Simulation summary

When orthorhombic BP in Fmm2, No. 42 is calculated with GW (G0W0@HSE06), the theoretical bandgap is 0.7 eV. Experiment gives BP (zincblende, F-43m) a band gap of 2.1 eV (300 K).

When trigonal As2Ba2Sr in P-3m1, No. 164 is calculated with LDA, the modulus of rigidity (Hill average) is 14.44 GPa, the Young's modulus (Voigt–Reuss–Hill average) is 38.34 GPa, the elastic constant C11 is 59.27 GPa, the elastic constant C12 is 34.24 GPa, the elastic constant C13 is 23.67 GPa and the elastic constant C33 is 54.77 GPa.

We ran r²SCAN on tetragonal MoNi2Pt in I4/mmm, No. 139 and found that its ρλ product along [001] is 25.51 10⁻¹⁶ Ω m².

When orthorhombic Ba4Cl5Sb in Immm, No. 71 is calculated with r²SCAN (remark: doubtful: differences from other cells or methods may come from unequal k-meshes, smearings or other settings), the average high-frequency dielectric constant is 3.690.

We ran GGA-PBEsol on Mg2ZnS3 in P63/mcm and found that its formation energy from the elements is -1.2 eV per atom.

We ran GGA-PBEsol on Zn2Ge3O8 in C2/m and found that its mean atomic volume is 10 Å³/atom. Experiment gives Zn2Ge3O8 (P4332) a volume of 10.65 Å³/atom (diffraction).

We ran SCAN on monoclinic Nb2O6Pb in C2/m, No. 12 and found that its theoretical bandgap is 2.8 eV.

When BaYZn in P4/mmm is calculated with r²SCAN, the mean density of states in a window of roughly ±0.2 eV centred on E_F is 1.121 states/eV per atom, the Drude plasma energy ħω_p averaged over directions is 2.746 eV, the ab-plane unscreened plasma frequency is 3.036 eV, the c-axis Drude plasma frequency is 2.046 eV, the orientation-averaged ρλ product is 20.81 10⁻¹⁶ Ω m² and the product of resistivity and electron mean free path in the ab plane is 17.56 10⁻¹⁶ Ω m².

We ran revTPSS on orthorhombic ordered Mg0.6Zn0.4O in Immm, No. 71 (remark: doubtful: it includes the strain energy of another functional's geometry) and found that its formation energy from the elements is -2.2 eV per atom.

When monoclinic ordered CdS0.25Se0.75 in Pm, No. 6 (-1.6% isotropic strain within the (001) plane) is calculated with LDA, the E_strained − E_unstrained is 3.512 meV per atom and the mean in-plane stress (negative in compression) is -1.218 GPa.

We ran optB88-vdW on Ruddlesden-Popper Ba2O4Sn (-1.6% isotropic strain within the (001) plane) and found that its mean atomic volume is 17 Å³/atom. In the lab, unstrained Ba2O4Sn (I4/mmm) shows a volume of 16.17 Å³/atom (diffraction).

We ran PET-OMat-S+D3(BJ) (machine-learned potential) on KCdP in P4/nmm and found that its wavenumber of the lowest-lying optical phonon at the Brillouin zone centre (negative if imaginary) is 91.12 cm-1, its lattice thermal conductivity at 300 K, averaged over x, y and z is 2.671 W/(m K), its κ_ph(300 K) perpendicular to the c axis is 3.191 W/(m K), its c-axis component of the lattice thermal conductivity tensor at 300 K is 1.630 W/(m K) and its isotropic average of the lattice thermal conductivity tensor at 300 K in the absence of isotopic disorder is 2.698 W/(m K).

When cubic NSc6Sn2 in Fm-3m, No. 225 is calculated with HSE, the mean density of states in a window of roughly ±0.2 eV centred on E_F is 0.800 states/eV per atom, the modulus of rigidity (Hill average) is 39.34 GPa, the Young's modulus (Voigt–Reuss–Hill average) is 102.5 GPa, the elastic constant C11 is 120.3 GPa, the elastic constant C12 is 70.02 GPa and the elastic constant C44 is 53.13 GPa.

When tetragonal BaCaNi2Si2 in P4mm, No. 99 is calculated with HSE, the bulk modulus K is 29 GPa.

When trigonal Al2MnPd9 in P-3m1, No. 164 is calculated with MACE-MPA-0 (machine-learned potential), the bulk modulus K is 148 GPa.

We ran GGA-PBEsol on orthorhombic ordered Sc0.5Al0.5N in Pmc21, No. 26 (remark: without LO-TO splitting) and found that its highest-frequency Γ mode without LO–TO splitting is 745 cm-1.

When orthorhombic OSe2Zn3 in Cmc21, No. 36 is calculated with r²SCAN, the theoretical bandgap is 1.6 eV.

We ran EV93 on cubic PPdY in F-43m, No. 216 and found that its directionally averaged hole effective mass (harmonic mean) is 0.159 mₑ.

We ran r²SCAN on monoclinic AlAsIn3Sb3 in Pm, No. 6 (remark: without LO-TO splitting) and found that its highest-frequency Γ mode without LO–TO splitting is 306 cm-1.

When orthorhombic Al2In2NP3 in Pmm2, No. 25 ([010] axis strained uniaxially by +1.5%) is calculated with r2SCAN+SOC, the theoretical bandgap is 0.5 eV.

When tetragonal Al4CuTi in P4/mmm, No. 123 is calculated with r²SCAN, the ρλ product along [001] is 17.66 10⁻¹⁶ Ω m².

We ran HSE on cubic antiperovskite OPbSr3 (-2% isotropic strain within the (110) plane) and found that its E_strained − E_unstrained is 8.675 meV per atom and its mean in-plane stress (negative in compression) is -2.672 GPa.

When orthorhombic Br3ClCuRb2 in Amm2, No. 38 is calculated with LDA (remark: not the ground state), the theoretical bandgap is 0.0 eV.

We ran LDA on trigonal GaInPSb in P3m1, No. 156 and found that its mean density of states in a window of roughly ±0.2 eV centred on E_F is 0.202 states/eV per atom and its Fermi velocity averaged over the Fermi surface is 3.672 10⁵ m/s.

When VMoSSe3 in P3m1 is calculated with rVV10, the mean atomic volume is 20 Å³/atom.

When YNi4Si in Cmmm is calculated with HSE, the formation energy from the elements is -0.6 eV per atom.

When Zr2Cu2Ag2InAl in P-4m2 (on the lattice of Zr2Pd2Ag2InAl) is calculated with GGA-PBEsol, the mean density of states in a window of roughly ±0.2 eV centred on E_F is 0.364 states/eV per atom.

We ran GGA-PBEsol on hexagonal Ag5Si in P-62m, No. 189 and found that its bulk modulus K is 119 GPa.

When orthorhombic AsGa4P2Sb in Pmm2, No. 25 is calculated with AM05, the theoretical bandgap is 0.4 eV.

When Rb2NaIrCl6 in I4/m is calculated with rMS-RPBEl, the formation energy from the elements is -1.3 eV per atom.

We ran GGA-PBEsol on tetragonal HgKNaTe2 in I-4m2, No. 119 and found that its wavenumber of the lowest-lying optical phonon at the Brillouin zone centre (negative if imaginary) is 54.94 cm-1.

We ran r²SCAN on orthorhombic Hf2O6PbSr in Imm2, No. 44 ([001] axis strained uniaxially by -1%) and found that its mean atomic volume is 14 Å³/atom.